With PET-OMAD-S (machine-learned potential), we obtain for Cs5KS6 (space group Amm2) a V/N of 36 Å^3/atom.
With SevenNet-0 (machine-learned potential), we obtain for ordered Ga2GeSe0.5S0.5 (space group I-4) a V/N of 24 Å^3/atom.
With DFT (PBEsol), we obtain for Mg3Y3CuSi2 (space group P-62m) a V/N of 21 Å^3/atom.
Calculations on ordered Zn0.6Cd0.2Hg0.2Se0.2Te0.8 (space group Pm) with DFT (PBEsol) yield a V/N of 29 Å^3/atom.
Calculations on BaRh2F12 (space group P-1) with PET-OMat-S+D3(BJ) (machine-learned potential) yield a V/N of 15 Å^3/atom.
Calculations on BeZnSi2As4 (space group I-4) with PET-MAD-S 1.6 (machine-learned potential) yield a V/N of 20 Å^3/atom.
Calculations on Nb12Ga6BC5 (space group P-31m) with SevenNet-l3i5 (machine-learned potential) yield a V/N of 15 Å^3/atom.
With DFT (r2SCAN), we obtain for PtPd5 (space group C2/m) a V/N of 15 Å^3/atom.
Calculations on In2Au4BiSb (space group Pmm2) with DFT (PBEsol) yield a V/N of 23 Å^3/atom.
Calculations on Sr8RuIrO12 (space group R-3) with DFT (PBEsol) yield a V/N of 14 Å^3/atom.
With MACE-MPA-0 (machine-learned potential), we obtain for Ti3Fe3As2P (space group P-6) a V/N of 13 Å^3/atom.
With DFT (r2SCAN), we obtain for ordered In0.25Al0.75Sb (space group R3m) a V/N of 31 Å^3/atom.
Calculations on AgSbS2 (space group Pnma) with PET-OMat-S (machine-learned potential) yield a V/N of 25 Å^3/atom. As measured, AgSbS2 (C2/c) has a volume of 23.17 Å³/atom (diffraction).
With DFT (r2SCAN), we obtain for Mg2TaN3 (space group Cmc2_1) a V/N of 13 Å^3/atom.
With MACE-MPA-0 (machine-learned potential), we obtain for In2Ga2Al2AsSb5 (space group P1) a V/N of 31 Å^3/atom.
Calculations on AgRhAl4Cu4 (space group P4/m) with PET-MAD-S 1.6 (machine-learned potential) yield a V/N of 13 Å^3/atom.